Calculated properties

HSE run on SnSb2Te4 (space group R-3m), Ag-on-Sn substitution, substitution level 1/4 finished: theoretical max. energy gap near EF = 0.655 eV, theoretical energy of the lowest unoccupied state relative to the highest occupied state = 0.000 eV
r²SCAN run on RuGa2 (space group Fddd), In-on-Ga substitution, substitution level 1/32 finished: theoretical max. energy gap near EF = 0.251 eV, theoretical energy of the lowest unoccupied state relative to the highest occupied state = 0.251 eV [experiment: undoped RuGa2 (Fddd): optical gap = 0.85 eV (300 K, direct)]
HSE run on RbEuAsS3 (space group P2_1/c) finished: theoretical max. energy gap near EF = 1.906 eV, theoretical energy of the lowest unoccupied state relative to the highest occupied state = 1.906 eV, maximum spin magnetic moment on a single atom = 6.914 Bohr magnetons [experiment: band gap = 2.0 eV]
HSE run on karrooite (MgTi2O5) (space group Cmcm), Pd substituting for Ti, 1 in 12 finished: theoretical max. energy gap near EF = 3.583 eV, theoretical energy of the lowest unoccupied state relative to the highest occupied state = 3.583 eV [experiment: undoped MgTi2O5 (Cmcm): band gap = 3.6 eV (298 K)]
HSE run on orthorhombic EuF3 (remark: doubtful) finished: theoretical max. energy gap near EF = 4.998 eV
HSE run on Ba3SrTa2O9 (space group P63/m), neutral Ta vacancy, 30-atom cell (remark: doubtful: the cell, or its vacuum, may be too small for this result) finished: theoretical max. energy gap near EF = 2.581 eV, theoretical energy of the lowest unoccupied state relative to the highest occupied state = 1.074 eV, net spin magnetic moment per cell = 1 Bohr magnetons, maximum spin magnetic moment on a single atom = 0.295 Bohr magnetons
HSE03 run on CdAl2SnO6 (space group P-3m1), Ag substituting for Cd, 1 in 4 (remark: doubtful: the moment doesn't fit the electron count, so bands are partly filled on this k-mesh) finished: theoretical max. energy gap near EF = 0.890 eV, theoretical energy of the lowest unoccupied state relative to the highest occupied state = 0.000 eV, net spin magnetic moment per cell = 1.491 Bohr magnetons, maximum spin magnetic moment on a single atom = 0.581 Bohr magnetons
DD-RSH-CAM run on LaSb5O12 (space group R-3m), Sc-on-La substitution, substitution level 1/4 finished: theoretical max. energy gap near EF = 5.505 eV, theoretical energy of the lowest unoccupied state relative to the highest occupied state = 5.505 eV
r²SCAN run on Cd2Zn3Se5 (space group Cm) finished: theoretical max. energy gap near EF = 1.347 eV, theoretical energy of the lowest unoccupied state relative to the highest occupied state = 1.347 eV
AK13 run on SnGeSeTe (space group Pm), neutral Ge vacancy, 32-atom supercell finished: theoretical max. energy gap near EF = 0.371 eV, theoretical energy of the lowest unoccupied state relative to the highest occupied state = 0.000 eV
HSE run on scheelite-type LuVO4 (space group I4_1/a), Ta-on-Lu substitution, substitution level 1/4 (remark: doubtful) finished: theoretical max. energy gap near EF = 1.078 eV [experiment: undoped LuVO4 (I41/amd): band gap = 3.76 eV (optical absorption)]
HSE run on LaLuSc2Se6 (space group P3m1), neutral La antisite on the Sc site (site 2 of 2), 30-atom supercell finished: theoretical max. energy gap near EF = 1.603 eV, theoretical energy of the lowest unoccupied state relative to the highest occupied state = 1.603 eV
LDA run on Ga3Al2PAs4 (space group Cm), Te-on-As substitution (next to 1 Al and 3 Ga), substitution level 1/12 finished: theoretical max. energy gap near EF = 0.989 eV, theoretical energy of the lowest unoccupied state relative to the highest occupied state = 0.000 eV
r²SCAN run on Fr2YInI6 (space group Fm-3m) finished: theoretical max. energy gap near EF = 2.748 eV, theoretical energy of the lowest unoccupied state relative to the highest occupied state = 2.748 eV
LAK run on Cd4Hg2Se3Te3 (space group Pm), neutral Hg vacancy (site 2 of 2), 24-atom supercell finished: theoretical max. energy gap near EF = 0.755 eV, theoretical energy of the lowest unoccupied state relative to the highest occupied state = 0.000 eV
r2SCAN+rVV10 run on inverse spinel MgIn2O4 (space group Imma) finished: theoretical max. energy gap near EF = 1.977 eV, theoretical energy of the lowest unoccupied state relative to the highest occupied state = 1.977 eV
DSH run on ZrS3 (space group P2_1/m), Ga-on-Zr substitution, substitution level 1/8 (remark: doubtful) finished: theoretical max. energy gap near EF = 1.098 eV [experiment: undoped ZrS3 (monoclinic, P21/m): optical gap = 2.17 eV (single crystal, optical transmission)]
SOGGA11 run on alpha-SnS (space group Pnma) finished: theoretical max. energy gap near EF = 0.562 eV, theoretical energy of the lowest unoccupied state relative to the highest occupied state = 0.562 eV [experiment: band gap = 1.07 eV]
r2SCAN+D3(BJ)-ATM run on MgZn6O7 (space group R3m), Al-on-Zn substitution (site 2 of 6), 16.7% Al-doped (remark: doubtful) finished: theoretical max. energy gap near EF = 0.466 eV
HISS run on Ga4PAs3 (space group Pm) finished: theoretical max. energy gap near EF = 2.109 eV, theoretical energy of the lowest unoccupied state relative to the highest occupied state = 2.109 eV [experiment: Ga4PAs3 (alloy, F-43m): band gap = 1.72 eV (film, photoluminescence)]
r²SCAN run on MgZnGa4O8 (space group R3m), neutral interstitial O, 28-atom supercell finished: theoretical max. energy gap near EF = 2.653 eV, theoretical energy of the lowest unoccupied state relative to the highest occupied state = 2.653 eV [experiment: undoped Zn0.5Mg0.5Ga2O4 (alloy, spinel, Fd-3m): optical gap = 4.75 eV (single crystal, pseudo-direct, optical absorption)]
LDA run on Nb2O5 (space group C2/m) finished: theoretical max. energy gap near EF = 2.589 eV, theoretical energy of the lowest unoccupied state relative to the highest occupied state = 2.589 eV [experiment: Nb2O5 (phase not stated): band gap = 3.4 eV (n-type)]
GAM run on Ca2RuAg3O6 (space group C2/m), Zn-on-Ag substitution (3-fold site), substitution level 1/9 (remark: not the ground state) finished: theoretical max. energy gap near EF = 0.377 eV, theoretical energy of the lowest unoccupied state relative to the highest occupied state = 0.000 eV
r2SCAN+rVV10 run on 2H-ScCuO2, vanadium-on-Sc substitution, substitution level 1/8 (remark: doubtful: the run may have ended in a false, metastable or unconverged electronic or spin state) finished: theoretical max. energy gap near EF = 1.365 eV, theoretical energy of the lowest unoccupied state relative to the highest occupied state = 0.000 eV [experiment: undoped ScCuO2 (phase not stated): band gap = 3.5 eV]